Calculations on MgIn2Te4 (P-42m) with r2SCAN (remark: without LO-TO splitting) yield an ω_max(Γ) of 258 cm⁻¹.

With SevenNet-0 (machine-learned potential), we obtain for CsScGeBr6 (P312, trigonal) (remark: without LO-TO splitting) an ω_max(Γ) of 211 cm⁻¹.

With PBEsol, we obtain for CaGa2Te4 (P-42m, tetragonal) (remark: without LO-TO splitting) an ω_max(Γ) of 231 cm⁻¹.

With PBEsol, we obtain for Ag10InSn (C2/m) (-3% biaxial strain in the (001) plane) (remark: without LO-TO splitting) an ω_max(Γ) of 175 cm⁻¹.

With WC, we obtain for rocksalt YN ((001) biaxial strain, ε = +1.5%) (remark: without LO-TO splitting) an ω_max(Γ) of 240 cm⁻¹.

With r2SCAN, we obtain for ZrNbSn (I4/mmm, tetragonal) ((110) biaxial strain, ε = +3%) (remark: without LO-TO splitting) an ω_max(Γ) of 229 cm⁻¹.

Calculations on Cs2H2SSe (Pm, monoclinic) with SevenNet-l3i5 (machine-learned potential) (remark: doubtful: it relaxed to a cell whose proportions differ from the given one's by over 8%; without LO-TO splitting) yield an ω_max(Γ) of 2834 cm⁻¹.

With HISS, we obtain for VRh (Cmmm, orthorhombic) ((100) biaxial strain, ε∥ = +4.5%, ε⊥ = 0) (remark: without LO-TO splitting) an ω_max(Γ) of 342 cm⁻¹.

With LDA, we obtain for Sc2YN3 (P-3m1) (remark: without LO-TO splitting) an ω_max(Γ) of 628 cm⁻¹.

Calculations on In3AlSb2As2 (C2) (at 1.5 GPa) with SevenNet-l3i5 (machine-learned potential) (remark: without LO-TO splitting) yield an ω_max(Γ) of 343 cm⁻¹.

Calculations on Cd4BeSe2Te3 (Imm2) with PET-OMat-S (machine-learned potential) (remark: without LO-TO splitting) yield an ω_max(Γ) of 425 cm⁻¹.

Calculations on ZrO2 (C2/m, monoclinic) with PBEsol (remark: without LO-TO splitting) yield an ω_max(Γ) of 759 cm⁻¹. As measured, ZrO2 (monoclinic, P21/c) has a highest zone-centre phonon of 753 cm⁻¹ (powder, Raman spectroscopy).

With PBEsol, we obtain for ordered Hg0.75Zn0.25Se (R3m, rhombohedral) (remark: without LO-TO splitting) an ω_max(Γ) of 213 cm⁻¹.

Calculations on Mg2NaAlTe4 (I-42m, tetragonal) with PBEsol (remark: without LO-TO splitting) yield an ω_max(Γ) of 310 cm⁻¹.

With r2SCAN, we obtain for Sc2Se (P4/nmm, tetragonal) (with the lattice vectors of Sc2S) (remark: without LO-TO splitting) an ω_max(Γ) of 279 cm⁻¹.

With r2SCAN+D3(BJ), we obtain for Ar (Pm-3n, cubic) (remark: without LO-TO splitting) an ω_max(Γ) of 106 cm⁻¹.

Calculations on CoPt4 (I4/m) with r2SCAN (remark: without LO-TO splitting) yield an ω_max(Γ) of 178 cm⁻¹.

Calculations on ordered Sr0.5Ca0.5CuGa (P-3m1, trigonal) with PET-OMAD-S (machine-learned potential) (remark: without LO-TO splitting) yield an ω_max(Γ) of 193 cm⁻¹.

Calculations on Li2SrPbP2 (P-3m1) with SevenNet-l3i5 (machine-learned potential) (remark: without LO-TO splitting) yield an ω_max(Γ) of 332 cm⁻¹.

Calculations on Ta2SiP3 (P-4m2) with MACE-MPA-0 (machine-learned potential) (remark: without LO-TO splitting) yield an ω_max(Γ) of 267 cm⁻¹.

With PBEsol, we obtain for K3F2Br (Immm) (+1.5% uniaxial strain along [100]) (remark: without LO-TO splitting) an ω_max(Γ) of 223 cm⁻¹.

Calculations on CdGeBi2 (I-42d, tetragonal) with SevenNet-l3i5 (machine-learned potential) (remark: without LO-TO splitting) yield an ω_max(Γ) of 159 cm⁻¹.

Calculations on double perovskite Ba2ScSbO6 with PBEsol (remark: without LO-TO splitting) yield an ω_max(Γ) of 740 cm⁻¹.

With HSE06, we obtain for Rh2GaB2 (I4/mmm, tetragonal) (remark: without LO-TO splitting) an ω_max(Γ) of 594 cm⁻¹.

Calculations on Bi2N (I41/amd, tetragonal) with r2SCAN (remark: without LO-TO splitting) yield an ω_max(Γ) of 132 cm⁻¹.

Calculations on Sr2YFeO6 (Fm-3m, cubic) with vdW-DF2 (remark: not the ground state; without LO-TO splitting) yield an ω_max(Γ) of 731 cm⁻¹.

With HSE06, we obtain for GdNbO4 (P2/c, monoclinic) (remark: without LO-TO splitting) an ω_max(Γ) of 819 cm⁻¹.

Calculations on ordered Ta0.2Nb0.8N (Amm2, orthorhombic) with MACE-MPA-0 (machine-learned potential) (remark: without LO-TO splitting) yield an ω_max(Γ) of 596 cm⁻¹.

With r2SCAN, we obtain for MgRh5 (R32, rhombohedral) ((0001) biaxial strain, ε∥ = +2.4%, ε⊥ = 0) (remark: without LO-TO splitting) an ω_max(Γ) of 310 cm⁻¹.

Calculations on Ga4SnSb2Se (I-42m) with r2SCAN (remark: without LO-TO splitting) yield an ω_max(Γ) of 234 cm⁻¹.

Calculations on GeCu2O4 (Fddd, orthorhombic) with PBEsol (remark: doubtful: it relaxed to a cell whose proportions differ from the given one's by over 8%; without LO-TO splitting) yield an ω_max(Γ) of 728 cm⁻¹.

With r2SCAN, we obtain for Ga2AlPAs2 (P3m1, trigonal) ((0001) biaxial strain, ε = +0.75%) (remark: without LO-TO splitting) an ω_max(Γ) of 407 cm⁻¹.